DFT results

With HSE06@PBE, we obtain for the (11-20) surface of Ca3S2Se (P-6m2) (8.0 Å film) a calculated band gap of 3.2 eV. With PBEsol+D3(BJ), we obtain for monoclinic ordered Mg0.5Zn0.5Br2 (C2/m) (remark: doubtful: it includes the strain energy of another functional's geometry) a formation energy of -1.4 eV/atom. With DFT-PBE, we obtain for a 2D sheet of InTeI a lattice constant a of 7.819 Å, a lattice constant b of 8.523 Å and a height between the outermost atoms of 5.085 Å. With PBEsol+D3, we obtain for a 2D sheet of trigonal ordered GaTe0.5Se0.5 (P-3m1) (2-layer slab) an ionization energy of 5.3 eV. With DFT (LDA), we obtain for tetragonal La2MnFeSi2 (P-4m2) a density of states within about 0.4 eV of the Fermi level of 1.054 states/eV per atom, a spin polarisation near the Fermi level of -37.15 % and a largest spin moment on one atom of 1.773 μB. With DFT-PBE, we obtain for substitutional Br on the Se site in a sheet of germanium monoselenide (1/18 substitution) a lattice constant a of 3.945 Å, a lattice constant b of 4.332 Å, a height between the outermost atoms of 2.739 Å, a mean distance from the doped site to its 3 nearest neighbours of 2.923 Å and a change in area per atom of 1.223 %. Calculations on trirutile magnesium antimonate with DFT-r2SCAN yield a formation energy of -2.0 eV/atom. Measurements on MgSb2O6 (P42/mnm) find a formation enthalpy of -1733 kJ/mol (at 298 K, from the Gibbs energy and entropy). With vdW-DF-C09, we obtain for a neutral Si vacancy (site 5 of 5) in orthorhombic ordered Ge0.375Si0.625 (Pmm2) (germanium-rich, 32 atoms/cell) (remark: doubtful: it includes the strain energy of another functional's geometry) a formation energy of 3.0 eV. With PET-MAD-S 1.6 (machine-learned potential), we obtain for orthorhombic TiTaAgAl3 (Amm2) a bulk modulus of 118 GPa. With DFT-PBEsol, we obtain for the (11-20) surface of InGaTe2 (R-3m) (4.2 Å film) a mean distance to the nearest neighbour of 2.788 Å, a distance between the film's outermost nuclei of 2.630 Å and a shortest distance between two atoms of 2.667 Å. With WC, we obtain for a (110) slab of 3C-gallium(III) phosphide (t_film = 9.6 Å) a surface energy of 0.9 J/m2. In the lab, it shows a surface energy of 1.9 J/m² (zinc-blende, (110) face). With PET-OMat-S (machine-learned potential), we obtain for ReSTe (F-43m) a volume of 22 Å³/atom. As measured, it has a volume of 21.11 Å³/atom (296 K, diffraction). With DFT-PBEsol, we obtain for a neutral Bi vacancy in K2Hg2BiSb (P-6m2) (24-atom cell) a mean outward shift of the defect site's first shell of neighbours of -0.210 Å and a largest shift of a host atom of 0.210 Å. With DFT-PBE, we obtain for a (110) slab of tetragonal hafnium orthosilicate (I4_1/amd) (t_film = 9.3 Å) an ionization energy of 7.9 eV. With mBJ, we obtain for rhombohedral LuGaAl2O6 (R3) (remark: doubtful) a hole mass (harmonic mean over directions) of 3.304 m_e. With PBE+D3(BJ), we obtain for a 2D sheet of rhombohedral ScSbSe2Te (R3m) (2-layer slab) (remark: doubtful) an ionization energy of 6.0 eV. Calculations on N substituting for S in 2H-WS2 (P63/mmc) (under +3% of biaxial strain in the (0001) plane, 6.25% N) with PBE+D3(BJ) yield a lattice constant a of 3.248 Å, a lattice constant c of 11.95 Å, a mean distance from the doped site to its 3 nearest neighbours of 2.033 Å and a change in volume per atom of -0.573 %. With DFT-PBE, we obtain for CsCl-type iron rhodium a density of states within about 0.2 eV of the Fermi level of 1.018 states/eV per atom, a mean Fermi velocity of 2.985 10⁵ m/s, a spin polarisation near the Fermi level of -79.51 % and a largest spin moment on one atom of 3.169 μB. Experimentally, it has an ordered moment of 3 μB (CsCl structure, for Fe, neutron scattering). With DFT-PBEsol, we obtain for a neutral Zr-on-Sr antisite in SrZrAs2 (R-3m) (28-atom cell, from the pure elements) a formation energy of 0.8 eV. Calculations on the (001) surface of Na (Pm-3n) (10.8 Å film) with DFT-PBE yield a surface energy of 0.2 J/m2. Experiment gives Na (Im-3m) a mean surface energy of 0.28 J/m². With DFT (LDA), we obtain for substitutional I on the Se site in rhombohedral CdZnSSe (R3m) (1/7 substitution) a calculated widest gap near the Fermi level of 1.050 eV and a calculated gap between filled and empty levels of 0.000 eV. Measurements on Cd0.5Zn0.5S0.5Se0.5 (wurtzite, P63mc) find a band gap of 2.45 eV (film, 300 K, optical transmission). Calculations on a (101) slab of MoSi2-type FeAl2 (I4/mmm) (t_film = 14.0 Å) with DFT-PBE (remark: doubtful) yield a calculated band gap of 0.0 eV. With DFT (LDA), we obtain for substitutional Sn on the Al site (site 3 of 5) in trigonal ordered W0.5Mo0.5Al5 (P312) (1/30 substitution) a lattice constant a of 4.876 Å, a lattice constant c of 8.795 Å, a mean distance from the doped site to its 12 nearest neighbours of 2.823 Å and a change in volume per atom of 1.349 %. With DFT-PBE, we obtain for neutral Al on the Si site in orthorhombic Ba3Al2Si2 (Immm) (cell size N_atoms = 35) a density of states within about 0.4 eV of the Fermi level of 0.560 states/eV per atom.